Compound, Space group, Case, Functional, Remark, Ionization energy [eV], experiment
cubic MnTiF6(001) surface, Fm-3m, 15.8 Å thick film, r2SCAN+rVV10, -, 6.73, -
CdI2, -, "zinc atom occupying a cadmium lattice site (ZnCd) in a sheet, on 1 of 16 sublattice sites", optPBE-vdW, -, 6.53, -
monoclinic SrH2PbO2Br2(010) surface, Cm, 4.0 Å thick film, sX-LDA, -, 6.46, -
HfSnSSe3, -, "neutral missing selenium atom (VSe) (site 3 of 3) in a sheet, 24 atoms per supercell", HISS, doubtful, 6.46, -
orthorhombic Zn5STe4(100) surface, Imm2, 6.3 Å thick film, LDA, -, 5.52, -
trigonal Cd3HgS2Te2(11-20) surface, P3m1, 4.4 Å thick film, HSE06, -, 6.16, -
trigonal TlCdSbCl6(11-20) surface, P312, 13.7 Å thick film, HSEsol, -, 7.24, -
Li4OBr2, I4/mmm, "(100) surface, 9.7 Å film", PBEsol, -, 5.63, -
monoclinic Al3B2P4As(010) surface, Cm, 7.1 Å thick film, LDA, -, 5.53, -
ZrTi2SnSe8, -, "neutral missing selenium atom (VSe) (next to 1 Sn and 2 Ti) in a sheet, 24 atoms per supercell", PBEsol, doubtful, 5.59, -
HgZn3Se4, P3m1, "(11-20) surface, 6.1 Å film", r2SCAN, -, 6.03, -
rhombohedral ZrS2, R-3m, "2D sheet, 5-layer-thick film", r2SCAN+D3(BJ), -, 6.66, "ZrS2 (P-3m1): ionisation energy 6.9 eV (single crystal, (001) face, photoemission threshold)"